Simulation summary

FeCoNi6 [P4/mmm]
functional: MEAM (force field)
B_0: 190 GPa

TaSiC2 [P3m1], -1% biaxial strain in the (0001) plane
functional: DFT-PBE
relative change in the (0001) interplanar spacing: 0.555 %

Co₃Ni₂Si₁₀ [No. 12], -1.2% equibiaxial strain in (001)
functional: MACE-MPA-0 (machine-learned potential)
strain energy per atom: 2.916 meV per atom
average in-plane stress (σ_xx + σ_yy)/2 (tensile > 0): -2.994 GPa

lonsdaleite germanium, initial structure: lonsdaleite
functional: DFT-r2SCAN
remark: doubtful: the gap is so narrow that the bands may be crossed or inverted
calculated minimum direct band gap: 0.063 eV

4H-stannic sulfide [No. 186], +0.8% equibiaxial strain in (0001)
functional: PBE+D3(BJ)
remark: without LO-TO splitting
highest phonon wavenumber at q = 0 (without LO–TO splitting): 344 cm⁻¹
expt.: unstrained SnS2 (P-3m1): highest zone-centre phonon = 339 cm⁻¹ (single crystal, room-temperature far-infrared reflectivity)

BaCaSn₂O₆ [No. 123]
functional: SevenNet-0 (machine-learned potential)
min. optical phonon freq. at Γ (imag. as negative): -132.3 cm⁻¹

ZrNiSi2 [Pmn21], -1% biaxial strain in the (010) plane
functional: DFT-PBEsol
cell volume per atom: 13.9 Å³/atom

Ba₂ScTaO₆ [No. 123]
functional: DFT (LDA)
remark: doubtful
m_e*: 0.40 mₑ

zinc thioindate [No. 82]
functional: PBE+D3
Debye temperature Θ_D from the average sound velocity: 258.4 K

HfZr3O8 [Amm2], at 15 GPa
functional: PET-MAD-S 1.6 (machine-learned potential)
cell volume per atom: 10.5 Å³/atom

Ge₅Si₁₁ [No. 6], -1% equibiaxial strain in (001)
functional: GFN1-xTB (tight binding)
cell volume per atom: 22.3 Å³/atom

gray tin (elemental tin), -0.5% equibiaxial strain in (111)
functional: GFN1-xTB (tight binding)
cell volume per atom: 34.2 Å³/atom
expt.: unstrained Sn (Fd-3m): volume = 34.19 Å³/atom (diffraction)

Sn₂ZrTiO₆ [No. 25]
functional: DFT-PBE
remark: without LO-TO splitting
highest phonon wavenumber at q = 0 (without LO–TO splitting): 786 cm⁻¹

In₂Ga₃Sb₅ [No. 160], -2% equibiaxial strain in (0001)
functional: DFT-PBE
cell volume per atom: 31.7 Å³/atom

SnSiGe₂ [No. 156], -1% equibiaxial strain in (0001)
functional: DFT-PBE
a: 4.117 Å
c: 6.921 Å
mass density: 4.774 g/cm^3
mean nearest-neighbour (NN) spacing: 2.520 Å
shortest Si nearest-neighbour distance: 2.494 Å
maximum distance from Si to its first-shell neighbors: 2.629 Å

CoNiSi₄ [No. 166], pressure: 2.5 GPa
functional: DFT-PBEsol
a: 3.753 Å
c: 18.43 Å
mass density: 5.098 g/cm^3
mean nearest-neighbour (NN) spacing: 2.281 Å
average distance from the Co site to its 8 nearest neighbors: 2.283 Å

LaCuS₂ [No. 14], under uniaxial strain of -2% in the [010] direction
functional: DFT-PBEsol
cell volume per atom: 19.8 Å³/atom
expt.: unstrained LaCuS2 (P21/c): volume = 20.86 Å³/atom (diffraction)

GaBP₂ [No. 115]
functional: PET-OMat-S (machine-learned potential)
cell volume per atom: 15.9 Å³/atom

RbYCdN2 [P-4m2]
functional: AM05
cell volume per atom: 23.2 Å³/atom

PbSi₆C₇ [No. 160]
functional: DFT-PBEsol
mass density: 4.819 g/cm^3
mean nearest-neighbour (NN) spacing: 1.899 Å
a: 3.163 Å
c: 54.86 Å
average distance from the Pb site to its 4 nearest neighbors: 2.160 Å

In₄PAs₃ [No. 160], +4.5% equibiaxial strain in (0001)
functional: DFT-PBEsol
cell volume per atom: 29.3 Å³/atom

TiHf2NbO8 [P2], -0.75% uniaxial strain along [010]
functional: vdW-DF-cx
highest spin moment of any atom: 0.406 μ_B

Ti₃SiO₈ [No. 12], +2% equibiaxial strain in (001)
functional: DFT-PBEsol
maximum distance from O to its first-shell neighbors: 1.986 Å
relative change in the (001) interplanar spacing: -2.295 %

InGa₂Bi₃ [No. 156], (0001) plane strained biaxially by +1.6%, remaining dimensions unchanged
functional: SevenNet-l3i5 (machine-learned potential)
strain energy per atom: 4.817 meV per atom
average in-plane stress (σ_xx + σ_yy)/2 (tensile > 0): 1.320 GPa

Mo₃ReS₈ [No. 25], ε = +1% along [001], all other strain components zero
functional: PBE+D3(BJ)
remark: doubtful: a control may not isolate what it is meant to, or may not be quite as described
density of states within about 0.4 eV of the Fermi energy: 0.241 states/eV per atom
strain energy per atom: 0.947 meV per atom
tension-positive uniaxial stress: 1.887 GPa

K₂TlGaBr₆ [No. 225]
functional: HSE06@PBE
calculated minimum direct band gap: 2.637 eV

RbLiNb₂O₆ [No. 155], fixed KLiNb₂O₆ cell
functional: DFT-PBEsol
m_e*: 0.47 mₑ

rutile HfO2 [P42/mnm], +3.6% biaxial strain in the (001) plane
functional: DFT-PBE
remark: doubtful
ε(0): 41.3
expt.: HfO2 (phase not stated): static permittivity = 25 (gate dielectric)

Zr₂TiGeO₈ [No. 8]
functional: DFT-r2SCAN
calculated band gap E_g: 3.61 eV

WReO₆ [No. 123]
functional: DFT-PBE
remark: doubtful: it includes the strain energy of another functional's geometry
E_f: -1.89 eV atom⁻¹

Pb4Mn4PAs3 [Pmm2]
functional: DFT-r2SCAN
density of states within about 0.4 eV of the Fermi energy: 0.497 states/eV per atom
highest spin moment of any atom: 3.387 μ_B

Ag₃Sn [No. 221]
functional: DFT-PBE
cell volume per atom: 19.6 Å³/atom
expt.: Ag3Sn (Pmmn): volume = 18.49 Å³/atom (diffraction)